Computed values

Calculations on a sheet of Sc2BiSbSe4Te2 (biaxial strain ε∥ = +1%) with DFT-PBEsol yield a calculated smallest direct gap of 1.378 eV.
Calculations on Pb3ZrSn2O9 (#99) with DFT-HSE06 yield a calculated smallest direct gap of 3.897 eV.
Calculations on SiSSe (#156) (constrained to the GeSSe lattice) with DFT-HSE06 yield a calculated smallest direct gap of 2.164 eV.
Calculations on cubic BaZrO3 (#221) (+1.6% [111] uniaxial strain) with GW (G₀W₀@PBE) yield a calculated smallest direct gap of 4.770 eV. When unstrained BaZrO3 (cubic perovskite, Pm-3m) is measured, the smallest direct gap is 4.89 eV (UV-visible transmittance).
With HSE06@PBE, we obtain for Pt4S5Se3 (Cm) a calculated smallest direct gap of 1.513 eV.
Calculations on β-Si3N4 (at p = 1.5 GPa) with DFT-r2SCAN yield a calculated smallest direct gap of 5.125 eV. Measurements on Si3N4 (γ, spinel, Fd-3m) at ambient pressure find a band gap of 5.05 eV.
With DFT-PBE, we obtain for cubic CsPbBr3 (#221) (uniaxial ε_[111] = +1.6%, ε⊥ = 0) a calculated smallest direct gap of 1.829 eV.
Calculations on CaTiO2S (#123) with GW (G₀W₀@PBEsol) yield a calculated smallest direct gap of 2.518 eV.
Calculations on SnGeO4 (#119) (+2.4% [001] uniaxial strain) with GW (G₀W₀@PBE) yield a calculated smallest direct gap of 2.882 eV.
Calculations on MgZnO2 (P4/mmm) (-1.5% uniaxial strain along [110]) with revPBE yield a calculated smallest direct gap of 2.987 eV. As measured, MgZnO2 (alloy, P63mc) has a band gap of 4.5 eV (film).
Calculations on zincblende AgBr ((001)-plane biaxial strain: +0.5%) with GW (G₀W₀@PBE) yield a calculated smallest direct gap of 2.401 eV. Experiment gives unstrained AgBr (phase not stated) a smallest direct gap of 4.44 eV (4.2 K, exciton peak plus binding energy, optical absorption).
With DFT-HSE06, we obtain for wurtzite AlN (#186) (-2.25% [11-20] uniaxial strain) a calculated smallest direct gap of 5.726 eV. Measurements on unstrained AlN (wurtzite, P63mc) find a band gap of 6.2 eV (298 K).